Simulation summary

In experiments on CaI2 (P-3m1), the formation enthalpy is -535.9 kJ/mol (298 K).
Task: estimate the r²SCAN+rVV10 result for calcium iodide [Pnnm, #58].
Answer: formation energy -1.81 eV/atom

Q: What does r²SCAN+rVV10 give for strontium lead chloride (SrPb₂Cl₆) [P3, #143]?
A: The formation energy is -1.94 eV/atom.

Q: What does HSEsol give for lutetium copper magnesium sulfide (LuCuMg₃S₅) [P3m1, #156]?
A: The formation energy is -1.56 eV/atom.

Q: What does r2SCAN meta-GGA give for Ge2 Li2 O7 Sn1 [C2/c, #15]?
A: The formation energy is -1.93 eV/atom.

Task: estimate the r²SCAN+U result for barium cobalt iron oxide (BaCoFe₃O₇) [P1, #1].
Answer: formation energy -1.85 eV/atom

Task: estimate the r2SCAN meta-GGA result for intermetallic MnCuBe₂ [Fm3̄m, #225].
Answer: formation energy -0.08 eV/atom

Q: What does r²SCAN+rVV10 give for dilithium tetrachlorocuprate [C2/m, #12]?
A: The formation energy is -1.55 eV/atom.

Task: estimate the r2SCAN meta-GGA result for ZrTi2N4 [R-3m].
Answer: formation energy -1.69 eV/atom

Task: estimate the r2SCAN meta-GGA result for intermetallic CoAuGa₃ [P4/nmm, #129].
Answer: formation energy -0.16 eV/atom

Q: What does r²SCAN+rVV10 give for Br6 Nb1 Se2 Th1 [C2/m, #12]?
A: The formation energy is -1.42 eV/atom.

Task: estimate the DFT (PBE) result for gadolinium vanadium boride (GdV₂B₆) [P6/mmm, #191].
Answer: formation energy -0.67 eV/atom

Measurements on Rb2O (Fm-3m) find a formation enthalpy of -339 kJ/mol (298 K, Kubaschewski thermochemical tables).
Task: estimate the r²SCAN+rVV10 result for Rb2O [P-3m1].
Answer: formation energy -1.06 eV/atom